Cs2SnCl6 (Fm-3m), (111) surface, 5.8 Å film
functional: revPBE
electron affinity: 3.7 eV

Pb2MoWO8 (I-4)
functional: GGA-PBE
hole mass (harmonic mean over directions): 1.353 m_e

Zr2TiNbN4 (C2/m), (010) surface, 7.9 Å film
functional: GGA-PBEsol
density of states within about 0.2 eV of the Fermi level: 0.504 states/eV per atom

LaYNb2O8 (C2), neutral Cu interstitial, 24-atom cell, from the pure elements
functional: PET-OMat-S (machine-learned potential)
formation energy: 3.1 eV

LiTi₂O₄ (I4₁/amd), neutral missing Li atom, 28-atom cell
functional: GGA-PBEsol
mean outward shift of the defect site's first shell of neighbours: 0.049 Å
largest shift of a host atom: 0.050 Å

SrCuSb (P6₃/mmc), Sc substitutional on Sr, 25% Sc
functional: r2SCAN meta-GGA
lattice constant a: 4.475 Å
lattice constant c: 8.423 Å
mean distance from the doped site to its 12 nearest neighbours: 3.006 Å
change in volume per atom: -6.945 %

rhombohedral BN, 2D slab, 1 layer
functional: PET-OMAD-S (machine-learned potential)
remark: doubtful: it includes the strain energy of another functional's geometry
formation energy: -1.4 eV per atom

IrCoGeSi (P21)
functional: GGA-PBEsol
remark: doubtful: it includes the strain energy of another functional's geometry
formation energy: -0.4 eV per atom

Hf₄As₂O₄BrCl (P1)
functional: GGA-PBE
mean distance from Br to its 3 nearest neighbours: 2.814 Å

B20 PtAl
functional: GGA-PBEsol
lattice constant a: 4.868 Å
density: 12.78 g/cm³
mean distance to the nearest neighbour: 2.596 Å
shortest distance between two atoms: 2.596 Å
observed: a = 4.863 Å (FeSi type, powder XRD with LaB6 standard), density = 12.8 g/cm³ (X-ray)

WMoS₂Se₂ (Cm), 2D slab, 3 layers
functional: PBE+D3(BJ)
remark: doubtful
ionization potential: 4.9 eV

FeVSi₂ (P2₁), (100) facet, 9.1 Å film
functional: GGA-PBEsol
remark: doubtful
mean distance to the nearest neighbour: 2.312 Å
distance between the film's outermost nuclei: 7.671 Å
shortest distance between two atoms: 2.200 Å

natisite-type Li₂TiSiO₅
functional: DFT-LDA
remark: doubtful: it includes the strain energy of another functional's geometry
formation energy: -3.1 eV per atom

Mo₃Te₅Se, 2D slab
functional: GGA-PBEsol
remark: doubtful: it includes the strain energy of another functional's geometry
energy of mixing from MoTe2 and MoSe2 as such sheets: 6.565 meV/atom

LuAlTa₂O₈ (Immm)
functional: GGA-PBEsol
remark: doubtful
mean electron effective mass: 0.95 electron masses

TaMo (Pm-3m), (110) facet, 18.1 Å film
functional: GGA-PBEsol
calculated band gap: 0.0 eV